Simulation summary

We ran GGA-PBEsol on hexagonal InScN$_{2}$ in P$\bar{6}$m2 (uniaxial [0001] strain of +3.6%) and found that its lowest ω$_{opt}$(Γ) (< 0 if imaginary) is -124.2 cm⁻¹.

We ran GFN1-xTB (tight binding) on CoNiSi2 in P4/mmm (-2.4% biaxial strain in the (100) plane) and found that its lowest ω$_{opt}$(Γ) (< 0 if imaginary) is 56.45 cm⁻¹.

We ran GGA-PBE on B2 WMo in Pm-3m (+0.75% biaxial strain in the (001) plane) and found that its lowest ω$_{opt}$(Γ) (< 0 if imaginary) is 177.6 cm⁻¹.

When 2H-gallium monosulfide is calculated with PBE+D3(BJ), the lowest ω$_{opt}$(Γ) (< 0 if imaginary) is 22.42 cm⁻¹.

When In2Ga3B3N8 in Pm is calculated with PET-OMAD-S (machine-learned potential), the lowest ω$_{opt}$(Γ) (< 0 if imaginary) is -167.7 cm⁻¹.

We ran GGA-PBE on Cd3SSeTe in P3m1 and found that its lowest ω$_{opt}$(Γ) (< 0 if imaginary) is 28.36 cm⁻¹.

When trigonal CrNbHfN$_{3}$ in P3m1 is calculated with SevenNet-l3i5 (machine-learned potential), the lowest ω$_{opt}$(Γ) (< 0 if imaginary) is 84.22 cm⁻¹.

When a sheet of CrOF is calculated with r²SCAN, the lowest ω$_{opt}$(Γ) (< 0 if imaginary) is 150.1 cm⁻¹.

We ran GGA-PBE on hexagonal LiO in P63/mmc and found that its lowest ω$_{opt}$(Γ) (< 0 if imaginary) is 127.5 cm⁻¹, its average electronic part of the relative permittivity is 3.161, its long-wavelength index of refraction (isotropic average) is 1.778 and its linear birefringence (e-ray index minus o-ray index) is 0.335.

We ran SevenNet-l3i5 (machine-learned potential) on tetragonal AgTa$_{4}$ in I4/mmm (remark: doubtful: it relaxed to a cell whose proportions differ from the given one's by over 8%) and found that its lowest ω$_{opt}$(Γ) (< 0 if imaginary) is 76.46 cm⁻¹.

We ran PET-OMAD-S (machine-learned potential) on monoclinic Ga$_{2}$In$_{4}$N$_{3}$As$_{3}$ in Cm and found that its lowest ω$_{opt}$(Γ) (< 0 if imaginary) is 52.95 cm⁻¹.

We ran GGA-PBE on Si in C2/m (+1.6% biaxial strain in the (001) plane, other dimensions held) and found that its lowest ω$_{opt}$(Γ) (< 0 if imaginary) is 98.08 cm⁻¹.

We ran GGA-PBEsol on orthorhombic CaSrAsBr in Pmm2 (at the lattice parameters of SrCaAsI) and found that its lowest ω$_{opt}$(Γ) (< 0 if imaginary) is 45.06 cm⁻¹.

When 1T-SnSe2 in P-3m1 is calculated with DFT-LDA, the lowest ω$_{opt}$(Γ) (< 0 if imaginary) is 131.4 cm⁻¹.

When rhombohedral AsAlO$_{3}$ in R3m is calculated with GGA-PBE, the lowest ω$_{opt}$(Γ) (< 0 if imaginary) is 248.2 cm⁻¹, the average electronic part of the relative permittivity is 3.949, the long-wavelength index of refraction (isotropic average) is 1.987 and the linear birefringence (e-ray index minus o-ray index) is -0.061.

When orthorhombic ZnBaAsI in Pmm2 is calculated with MACE-MPA-0 (machine-learned potential), the lowest ω$_{opt}$(Γ) (< 0 if imaginary) is -57.23 cm⁻¹.

We ran GGA-PBE on hexagonal lithium iodate in P6$_{3}$ (+1% equibiaxial strain in (0001)) and found that its lowest ω$_{opt}$(Γ) (< 0 if imaginary) is 72.53 cm⁻¹, its average electronic part of the relative permittivity is 3.550, its long-wavelength index of refraction (isotropic average) is 1.884 and its linear birefringence (e-ray index minus o-ray index) is -0.148. In experiments on unstrained LiIO3 (P63), the electronic permittivity is 3.06 (along c, measured optical dielectric tensor). In experiments on unstrained LiIO3 (hexagonal, P63), the refractive index is 1.883 (at 633 nm). In experiments on unstrained LiIO3 (α, P63), the size of the birefringence is 0.1406 (single crystal, at 1060 nm).

When orthorhombic SnGeO$_{4}$ in Cmmm (-3% equibiaxial strain in (010)) is calculated with CHGNet 0.3.0 (machine-learned potential), the lowest ω$_{opt}$(Γ) (< 0 if imaginary) is -48.33 cm⁻¹.

We ran GGA-PBE on Mg3HgO4 in Cmmm (-0.75% biaxial strain in the (100) plane) and found that its lowest ω$_{opt}$(Γ) (< 0 if imaginary) is 91.05 cm⁻¹.

We ran SevenNet-0 (machine-learned potential) on trigonal NiCoNa$_{2}$O$_{4}$ in P$\bar{3}$m1 and found that its lowest ω$_{opt}$(Γ) (< 0 if imaginary) is -54.75 cm⁻¹.

We ran GFN1-xTB (tight binding) on a sheet of niobium(IV) sulfide and found that its lowest ω$_{opt}$(Γ) (< 0 if imaginary) is 188.4 cm⁻¹.

When trigonal Be$_{2}$MgP$_{2}$ in P$\bar{3}$m1 is calculated with DFT-LDA, the lowest ω$_{opt}$(Γ) (< 0 if imaginary) is 162.5 cm⁻¹, the average electronic part of the relative permittivity is 9.691, the long-wavelength index of refraction (isotropic average) is 3.113 and the linear birefringence (e-ray index minus o-ray index) is 0.048.

When trigonal Sn$_{4}$CuPd$_{3}$ in P$\bar{3}$m1 (at the lattice parameters of Au$_{3}$CuSn$_{4}$) is calculated with GGA-PBE, the lowest ω$_{opt}$(Γ) (< 0 if imaginary) is 39.16 cm⁻¹.

We ran GFN1-xTB (tight binding) on cubic SnSi$_{7}$ in P$\bar{4}$3m (+1% equibiaxial strain in (001)) and found that its lowest ω$_{opt}$(Γ) (< 0 if imaginary) is 75.23 cm⁻¹.

We ran RPBE on hexagonal In$_{2}$CaP$_{2}$ in P6$_{3}$/mmc and found that its lowest ω$_{opt}$(Γ) (< 0 if imaginary) is 36.16 cm⁻¹.

We ran PET-MAD-S 1.6+D3(BJ) (machine-learned potential) on ferroelectric LiTaO3 in R3c (+1.5% uniaxial strain along [11-20], other dimensions held) and found that its lowest ω$_{opt}$(Γ) (< 0 if imaginary) is 142.3 cm⁻¹.

We ran GGA-PBE on BaSrF4 in P4/mmm (+2% biaxial strain in the (100) plane, other dimensions held) and found that its lowest ω$_{opt}$(Γ) (< 0 if imaginary) is 90.87 cm⁻¹, its average electronic part of the relative permittivity is 2.250 and its long-wavelength index of refraction (isotropic average) is 1.500.

When hexagonal NbSiC$_{2}$ in P6$_{3}$mc is calculated with PET-MAD-S 1.6 (machine-learned potential), the lowest ω$_{opt}$(Γ) (< 0 if imaginary) is 93.59 cm⁻¹.

We ran MACE-MPA-0 (machine-learned potential) on a sheet of BiSbSe$_{2}$Te (biaxially strained in plane by +2%) and found that its lowest ω$_{opt}$(Γ) (< 0 if imaginary) is 41.63 cm⁻¹.

We ran Stillinger-Weber (force field) on a sheet of molybdenum(IV) selenide (biaxially strained in plane by +0.5%) and found that its lowest ω$_{opt}$(Γ) (< 0 if imaginary) is 166.6 cm⁻¹.

When chalcopyrite-type zinc germanium diphosphide is calculated with GGA-PBEsol, the lowest ω$_{opt}$(Γ) (< 0 if imaginary) is 92.67 cm⁻¹.

We ran PET-OMAD-S (machine-learned potential) on tetragonal indium orthovanadate in I4$_{1}$/amd and found that its lowest ω$_{opt}$(Γ) (< 0 if imaginary) is 40.46 cm⁻¹.